Simulation summary

We ran PET-OMat-S (machine-learned potential) on orthorhombic intermetallic Sc6ZnAl5 [No. 65] and found that its mean atomic volume is 19 A^3/atom.
When tetragonal Au6InSb (gold indium antimonide) [No. 139] is calculated with DFT (PBEsol), the mean atomic volume is 19 A^3/atom.
Experimentally, C6H8O5 (P2/c) at ambient pressure has a volume of 8.54 Å³/atom (203 K, diffraction). When monoclinic C6H8O5 [No. 13] (at 1 GPa) is calculated with HSE06+D3, the mean atomic volume is 8 A^3/atom.
As measured, CB4Cl6O (R3m) has a volume of 22.69 Å³/atom (292 K, diffraction). When rhombohedral CB4Cl6O [No. 160] is calculated with rVV10, the mean atomic volume is 21 A^3/atom.
We ran CHGNet 0.3.0 (machine-learned potential) on tetragonal LaAu6Si2 (lanthanum gold silicide) [No. 123] and found that its mean atomic volume is 19 A^3/atom.
We ran MACE-MPA-0+D3(BJ) (machine-learned potential) on monoclinic Al5N3As2 [No. 5] and found that its mean atomic volume is 14 A^3/atom.
We ran Stillinger-Weber (force field) on triclinic ordered Cd0.5Hg0.5Te0.75S0.25 [No. 1] (ε_[001] = -1%, uniaxial) and found that its mean atomic volume is 31 A^3/atom.
When orthorhombic intermetallic RuCo4Ni3 [No. 47] is calculated with DFT (PBEsol), the mean atomic volume is 11 A^3/atom.
We ran HSE06 hybrid DFT on rhombohedral ordered In0.75Ga0.25N [No. 166] (at 2.5 GPa) and found that its mean atomic volume is 12 A^3/atom.
When orthorhombic ordered Zn0.75Hg0.25S [No. 25] is calculated with Stillinger-Weber (force field), the mean atomic volume is 21 A^3/atom.
When triclinic C14H14I2N2OZn [No. 2] is calculated with HSE06+D3, the mean atomic volume is 13 A^3/atom.
We ran r2SCAN meta-GGA on monoclinic SbB3N4 [No. 8] and found that its mean atomic volume is 10 A^3/atom.
When Mn4Ni5 [I4/mmm] (-1.5% biaxial strain in the (001) plane) is calculated with CHGNet 0.3.0 (machine-learned potential) (remark: not the ground state), the mean atomic volume is 12 A^3/atom.
When trigonal MnNiCl6 (manganese nickel chloride) [No. 162] is calculated with rev-vdW-DF2, the mean atomic volume is 22 A^3/atom.
When trigonal intermetallic Ag2PdAl3 [No. 156] is calculated with EAM (force field) (remark: doubtful: it relaxed to a cell whose proportions differ from the given one's by over 8%), the mean atomic volume is 16 A^3/atom.
We ran DFT (PBEsol) on monoclinic SbInO3 [No. 8] (remark: doubtful: it relaxed to a cell whose proportions differ from the given one's by over 8%) and found that its mean atomic volume is 16 A^3/atom.
We ran PBEsol+D3(BJ) on orthorhombic C5H10CdN4O4S2 [No. 19] (at 2 GPa) and found that its mean atomic volume is 10 A^3/atom.
When anti-CdI2-type dititanium oxide is calculated with GFN1-xTB (tight binding), the mean atomic volume is 13 A^3/atom.
We ran PET-OMat-S (machine-learned potential) on tetragonal RbMnP (rubidium manganese phosphide) [No. 129] and found that its mean atomic volume is 28 A^3/atom.
We ran MACE-MPA-0 (machine-learned potential) on tetragonal FePb2TaO6 (iron lead tantalum oxide) [No. 87] (remark: not the ground state) and found that its mean atomic volume is 13 A^3/atom.
We ran SevenNet-l3i5 (machine-learned potential) on Sr4Al2C [I41/amd] and found that its mean atomic volume is 31 A^3/atom.
When tetragonal intermetallic V5MoFe4 [No. 123] is calculated with r2SCAN meta-GGA (remark: doubtful), the mean atomic volume is 13 A^3/atom.
When unstrained Zn2SiO4 (R-3) is measured, the volume is 12.46 Å³/atom (diffraction). When Zn2SiO4 [I-42d] (-3% uniaxial strain along [001]) is calculated with DFT (PBEsol), the mean atomic volume is 11 A^3/atom.
When rhombohedral Mg4Ge3Se5Te2 [No. 160] (ε_biax = -3% in the (0001) plane) is calculated with r2SCAN meta-GGA, the mean atomic volume is 22 A^3/atom.